Computed values

Calculations on PtNi2Cu3 [R-3m] with DFT (PBEsol) yield a magnetic moment per atom of 0.12 μB/atom. With DFT (PBEsol), we obtain for rhombohedral Al1 H6 Pr1(11-20) surface [R-3m] (15.7 Å thick) a magnetic moment per atom of 0.25 μB/atom. Calculations on cubic I6 Rb2 Ru1(111) surface [Fm-3m] (19.1 Å thick) with r2SCAN meta-GGA yield a magnetic moment per atom of 0.22 μB/atom. With r2SCAN meta-GGA, we obtain for Co4Ni4CuRu5 [Pm] a magnetic moment per atom of 0.93 μB/atom. With MGGAC, we obtain for a (110)-oriented slab of Co1 Ir2 (slab thickness ca. 9 Å, Miller indices {100} in the underlying cubic lattice, Rh substitution at the outermost Co positions) a magnetic moment per atom of 0.37 μB/atom. Calculations on a 2D form of monoclinic Mn1 Pt1 Se4 [C2/m] (2-layer) with TM (remark: not the ground state) yield a magnetic moment per atom of 0.50 μB/atom. Calculations on rhombohedral Al2 Fe5(10-11) surface [R-3m] (10.2 Å thick) with DFT (PBEsol) yield a magnetic moment per atom of 1.49 μB/atom. Calculations on monoclinic Co1 Pd1 [P2_1/m] with BEEF-vdW yield a magnetic moment per atom of 1.09 μB/atom. Experiment gives Co1 Pd1 (alloy, Fm-3m) a saturation moment per atom of 1.165 μB (magnetic induction).